Calculated properties

Task: estimate the PBE+U result for TiVO4 (Pmn21, No. 31).
Answer: maximum local spin moment 0.997 μB

Q: What does HSE06@PBE give for the (11-20) surface of InAl2N3 (P3m1) (6.5 Å film)?
A: The calculated Eg (direct) is 2.250 eV.

Task: estimate the SevenNet-l3i5 (machine-learned potential) result for rutile-type zirconium oxide(100) (12.3 Å film).
Answer: γ_surf 1.1 J/m2
Experiment gives ZrO2 (monoclinic, P21/c) a mean surface energy of 2.9 J/m² (surface enthalpy, hydrated surface, averaged over facets, calorimetry on nanoparticles).

Q: What does PW91 give for AlIn3P2As2 (Pm, No. 6)?
A: The calculated band-gap energy is 0.3 eV.

Q: What does PBEsol give for osmium dioxide(001) (P42/mnm, No. 136) (11.2 Å film)?
A: The work function φ is 4.2 eV.

Q: What does HSE03 give for ScGaN2(11-20) (P3m1, No. 156) (10.1 Å film)?
A: The E_vac − E_CBM is 2.1 eV.

Q: What does GFN1-xTB (tight binding) give for Al5InAs6 (Cm, No. 8)?
A: The volume per atom is 22 A^3/atom.

Task: estimate the r²SCAN result for a substitutional Hf impurity at the Zr site (HfZr) in ZrCoNiSi2 (I-4m2, No. 119) (1 in 5) (remark: doubtful).
Answer: total spin magnetic moment of the cell 5.939 μB

Task: estimate the r²SCAN+rVV10 result for Se substituting for I (next to 4 Hf) in Hf2P3I3 (Pm) (16.7% Se).
Answer: DOS within ~0.4 eV of EF 0.217 states/eV per atom

Q: What does PBE give for the (001) surface of rock-salt MgSe (Fm-3m) (16.3 Å film) (remark: doubtful: it includes the strain energy of another functional's geometry)?
A: The γ_surf is 0.3 J/m2.

Q: What does PBEsol give for a substitutional Sb impurity at the Sn site (SbSn) in a sheet of ZrSnSe4 (1 in 6)?
A: The substitution energy E_sub is 0.2 eV.

Q: What does GFN1-xTB (tight binding) give for Si2SnGe (P-4m2, No. 115)?
A: The maximum phonon frequency at Γ (simulation cell) is 352.4 1/cm and the formation energy referenced to the F-43m phases of SiSn and SiGe is -130.1 meV per atom.

Task: estimate the PBE result for Ge3Si(11-20) (P3m1, No. 156) (5.9 Å film, hydrogen-capped).
Answer: calculated Eg (direct) 2.272 eV

Q: What does rigid-ion Morse (force field) give for MgZnSnGeO6 (R3, No. 146)?
A: The volume per atom is 11 A^3/atom.

Task: estimate the PBE result for CoB (Pnma).
Answer: volume per atom 8 A^3/atom
In experiments on it, the volume is 7.86 Å³/atom (diffraction).

Q: What does PBEsol give for a neutral N-on-C antisite in Hf2CN (R-3m) (28-atom cell)?
A: The DOS within ~0.4 eV of EF is 0.218 states/eV per atom.